First-principles data

DFT-r2SCAN run on LaScSi3 (space group #63) finished: mean atomic volume = 20.2 A^3/atom
DFT-HSE06 run on Tl2Te3 (space group C2/c) finished: mean atomic volume = 34.6 A^3/atom; vs expt.: Tl2Te3 (Cc): volume 32.91 Å³/atom (diffraction)
DFT-r2SCAN run on B4O7Zn (space group #63) finished: mean atomic volume = 7.5 A^3/atom
DFT-r2SCAN run on AgCa2O3 (space group #12) finished: mean atomic volume = 13.5 A^3/atom
DFT-r2SCAN run on Cu2GeO3 (space group #36) finished: mean atomic volume = 12.6 A^3/atom
r²SCANh run on Mo2O6W (space group #136) finished: mean atomic volume = 11.5 A^3/atom
r²SCANh run on CaN4Ta2 (space group #40) finished: mean atomic volume = 12.0 A^3/atom
r²SCAN+rVV10 run on Cs2CaSe2 (space group Ibam) finished: mean atomic volume = 41.1 A^3/atom
DFT-r2SCAN run on CuPr2Si (space group #11) finished: mean atomic volume = 24.9 A^3/atom
DFT-r2SCAN run on Al2GeO5 (space group #141) finished: mean atomic volume = 10.7 A^3/atom
r²SCAN+rVV10 run on AgGaMgTe3 (space group #8) finished: mean atomic volume = 31.3 A^3/atom
DFT-HSE06 run on B2Cd2O5 (space group #2) finished: mean atomic volume = 11.8 A^3/atom; vs expt.: volume 11.68 Å³/atom (293 K, diffraction)
DFT-r2SCAN run on MoNb2Ru (space group #225) finished: mean atomic volume = 16.2 A^3/atom
DFT-r2SCAN run on CaHo2N4Zr (space group #119) finished: mean atomic volume = 13.7 A^3/atom
DFT-r2SCAN run on BaIn3Pd2 (space group #191) finished: mean atomic volume = 24.0 A^3/atom
r²SCAN+rVV10 run on GeHgS (space group #59) finished: mean atomic volume = 23.8 A^3/atom
DFT-r2SCAN run on B2CrO6Y (space group #148) finished: mean atomic volume = 10.2 A^3/atom
DFT-r2SCAN run on GaO6ScZn3 (space group #160) finished: mean atomic volume = 11.5 A^3/atom
r²SCAN+U run on Bi2Fe2In2O9 (space group #55) finished: mean atomic volume = 14.6 A^3/atom
OFR2 run on Al6Co (space group #63) finished: mean atomic volume = 14.6 A^3/atom
DFT-r2SCAN run on BaCrF5 (space group #19) finished: mean atomic volume = 13.9 A^3/atom
DFT-r2SCAN run on Ge2N2Sr3 (space group #11) finished: mean atomic volume = 22.3 A^3/atom; vs expt.: volume 22.34 Å³/atom (diffraction)
DFT-r2SCAN run on La3OTl (space group #221) finished: mean atomic volume = 26.2 A^3/atom
DFT-r2SCAN run on GeHfIr (space group #62) finished: mean atomic volume = 16.4 A^3/atom
r²SCANh run on Hf7TiO16 (space group P-1) finished: mean atomic volume = 11.3 A^3/atom
r²SCAN+rVV10 run on Br2GeNd2 (space group #164) finished: mean atomic volume = 31.4 A^3/atom
DFT-r2SCAN run on ReMn3As4 (space group Pm) finished: mean atomic volume = 16.8 A^3/atom
DFT-r2SCAN run on Fe5Pt4 (space group #139) finished: mean atomic volume = 13.8 A^3/atom
r²SCAN+rVV10 run on CsO2Tl (space group #166) finished: mean atomic volume = 18.0 A^3/atom
DFT-HSE06 run on O4PdSe (space group #15) finished: mean atomic volume = 16.2 A^3/atom
r²SCAN+rVV10 run on La4Te7 (space group #117) finished: mean atomic volume = 33.7 A^3/atom
DFT-r2SCAN run on CrS6Ti3 (space group #148) finished: mean atomic volume = 17.7 A^3/atom